DFT results

With r2SCAN+U, we obtain for ReO3-type WO3 a bulk modulus of 257 GPa. Experimentally, WO3 (P21/c) has a bulk modulus of 27 GPa.
Calculations on trigonal Zn2InPS2 in P3m1, trigonal with r2SCAN+rVV10 yield a bulk modulus of 73 GPa.
Calculations on hexagonal Nb2ZnN in P63/mmc, hexagonal with DFT-PBEsol yield a bulk modulus of 181 GPa.
With r2SCAN+rVV10, we obtain for Cu2TiTe3 in Pmmn a bulk modulus of 25 GPa.
Calculations on tetragonal Bi4Ta6Nb12O13 in P4/mmm, tetragonal with DFT-r2SCAN yield a bulk modulus of 151 GPa.
Calculations on Nb6V3O11 in P1 with r2SCAN+U yield a bulk modulus of 169 GPa.
With DFT-r2SCAN, we obtain for ScZrN2 in P-3m1 a bulk modulus of 236 GPa.
With DFT-r2SCAN, we obtain for tetragonal Sr2LaBiAlO4 in P4/nmm, tetragonal a bulk modulus of 83 GPa.
With DFT-r2SCAN, we obtain for tetragonal ScSbO4 in I-4m2, tetragonal a bulk modulus of 163 GPa.
Calculations on cubic Sc6In2O in Fm-3m, cubic with DFT-r2SCAN yield a bulk modulus of 82 GPa.
Calculations on rhombohedral TiNbCN in R3m, rhombohedral with DFT-r2SCAN yield a bulk modulus of 293 GPa.
Calculations on trigonal MgCdZnAsP in P3m1, trigonal with r2SCAN+rVV10 yield a bulk modulus of 67 GPa.
Calculations on monoclinic Ba9Mn7O20 in C2/c, monoclinic with DFT-r2SCAN yield a bulk modulus of 101 GPa.
With DFT-r2SCAN, we obtain for hexagonal La3AlTiS7 in P63, hexagonal a bulk modulus of 59 GPa.
Calculations on triclinic Sc7Ti4N12 in P-1, triclinic with DFT-r2SCAN yield a bulk modulus of 209 GPa.
Calculations on orthorhombic RbGdHf2O6 in Cmc21, orthorhombic with DFT-r2SCAN yield a bulk modulus of 152 GPa.
Calculations on CaHf5TiTaCo7Sb7As in R3m with DFT-PBEsol yield a bulk modulus of 128 GPa.
Calculations on LiLuF4 in P-42c with DFT-r2SCAN yield a bulk modulus of 93 GPa. In experiments on LiLuF4 (scheelite, I41/a), the bulk modulus is 85 GPa (298 K, Birch-Murnaghan fit, synchrotron powder XRD).
Calculations on cubic LiMg4Cu4Ge4 in P-43m, cubic with r2SCAN+rVV10 yield a bulk modulus of 83 GPa.
With DFT-r2SCAN, we obtain for ScGaS3 in Cc a bulk modulus of 29 GPa.
Calculations on orthorhombic perovskite SmFeO3 with r2SCAN+U yield a bulk modulus of 190 GPa. As measured, it has a bulk modulus of 183 GPa (orthorhombic perovskite, powder, synchrotron XRD in diamond anvil cell).
With r2SCAN+rVV10, we obtain for (NH4)2K10NaZn6RhF28 in P1 a bulk modulus of 57 GPa.
With DFT-r2SCAN, we obtain for rock-salt CaO in Fm-3m, cubic a bulk modulus of 117 GPa. In experiments on it, the bulk modulus is 105.9 GPa (lime, adiabatic, ultrasonic).
Calculations on tetragonal LiGa2AsSe2 in I-4m2, tetragonal with r2SCAN+rVV10 yield a bulk modulus of 50 GPa.
Calculations on orthorhombic FeCoGe4 in Cmmm, orthorhombic with DFT-r2SCAN yield a bulk modulus of 118 GPa.
With r2SCAN+U, we obtain for orthorhombic Ba2UO5 in Pnma, orthorhombic a bulk modulus of 67 GPa.
With DFT-PBEsol, we obtain for Ca4HoAl15 in R-3m a bulk modulus of 66 GPa.
Calculations on tetragonal TlAgI2 in I4/mcm, tetragonal with r2SCAN+rVV10 yield a bulk modulus of 25 GPa.
With DFT-r2SCAN, we obtain for SrCa3Al2Si6 in P-3m1 a bulk modulus of 57 GPa.
With DFT-r2SCAN, we obtain for orthorhombic RbPtIr2O6 in Cmmm, orthorhombic a bulk modulus of 199 GPa.
With DFT-r2SCAN, we obtain for rhombohedral ordered Rb0.75Li0.25F in R-3c, rhombohedral a bulk modulus of 30 GPa.
Calculations on InGaAl2Bi3As in Cm with DFT-r2SCAN yield a bulk modulus of 46 GPa.